Simulation summary

- Cu7Ni (Fm-3m), -1.6% biaxial strain in the (001) plane: DFT (PBEsol) V/N 11 Å³/atom
- Cu$_{2}$Cs$_{2}$Br$_{5}$I (Fmm2): PET-OMat-S (machine-learned potential) V/N 35 Å³/atom
- ordered Ta$_{0.8}$Nb$_{0.2}$C (R-3m): DFT-LDA V/N 11 Å³/atom
- Ru$_{6}$GeAs (R-3m): PET-OMat-S (machine-learned potential) V/N 14 Å³/atom
- Cd$_{6}$S$_{5}$Se (Cm), biaxial ε$_{∥}$ = +3%, (001) plane: RPBE V/N 29 Å³/atom
- CaTiCd₄Sb₄ (P2/m), uniaxial strain ∥ [010]: -2.4%: PET-OMat-S (machine-learned potential) V/N 28 Å³/atom
- α-GaPO$_{4}$ (P3$_{1}$21), P = 4 GPa: DFT-LDA V/N 11 Å³/atom; vs experiment: GaPO4 (P3121) at ambient pressure: volume = 12.60 Å³/atom (173 K, diffraction)
- ordered W$_{0.4}$Mo$_{0.6}$N (P-6m2), biaxial ε$_{∥}$ = -1.6%, (0001) plane: PET-MAD-S 1.6 (machine-learned potential) V/N 10 Å³/atom
- NbW$_{3}$GeSi$_{7}$ (I4mm): DFT (PBEsol) V/N 14 Å³/atom
- sodium molybdenum selenide (NaMo$_{6}$Se$_{8}$) (R-3): PET-OMat-S (machine-learned potential) V/N 22 Å³/atom; vs experiment: volume = 20.66 Å³/atom (300 K, diffraction)
- MoPBr (P-6m2), P = 1.5 GPa: PBE+D3(BJ) V/N 17 Å³/atom
- rock-salt ZnO (Fm-3m): rigid-ion Morse (force field) V/N 9 Å³/atom; vs experiment: ZnO (P63mc): volume = 11.90 Å³/atom (293 K, diffraction)
- Lu-Mn-Fe-Pb compound Lu$_{12}$MnFe$_{2}$Pb$_{2}$ (I4/mmm): DFT (PBE) V/N 25 Å³/atom
- PtTiS$_{2}$Se$_{2}$ (P2/m): DFT-LDA V/N 19 Å³/atom
- ordered GeS$_{0.2}$Te$_{0.8}$ (Cm), biaxial ε$_{∥}$ = +2.4%, (001) plane: r2SCAN meta-GGA V/N 27 Å³/atom
- B20 NiSi: DFT (PBEsol) V/N 11 Å³/atom; vs experiment: NiSi (Pnma): volume = 12.09 Å³/atom (diffraction)
- Nb$_{4}$SbAsP$_{2}$ (Pc): DFT (PBEsol) V/N 17 Å³/atom
- monoclinic NiP$_{2}$: MACE-MPA-0+D3(BJ) (machine-learned potential) V/N 14 Å³/atom; vs experiment: volume = 14.59 Å³/atom (diffraction)
- Sc-Ta-Ga compound ScTaGa$_{2}$ (Pmn2$_{1}$): DFT (PBEsol) V/N 17 Å³/atom
- In2ScLaO6 (P-6m2): DFT (PBEsol) V/N 15 Å³/atom
- titanium tungsten silicide (TiWSi$_{4}$) (Amm2), uniaxial strain ε = -2.4% along [001]: MACE-MPA-0 (machine-learned potential) (remark: doubtful: it relaxed to a cell whose proportions differ from the given one's by over 8%) V/N 14 Å³/atom
- SnCa$_{2}$GeF$_{8}$ (P4mm), P = 1 GPa: rVV10 V/N 14 Å³/atom
- LaSbAl$_{2}$O$_{6}$ (I-42m): SevenNet-l3i5 (machine-learned potential) V/N 11 Å³/atom
- WGeSi (Cm), uniaxial strain ε = -1.2% along [100]: SevenNet-l3i5 (machine-learned potential) V/N 14 Å³/atom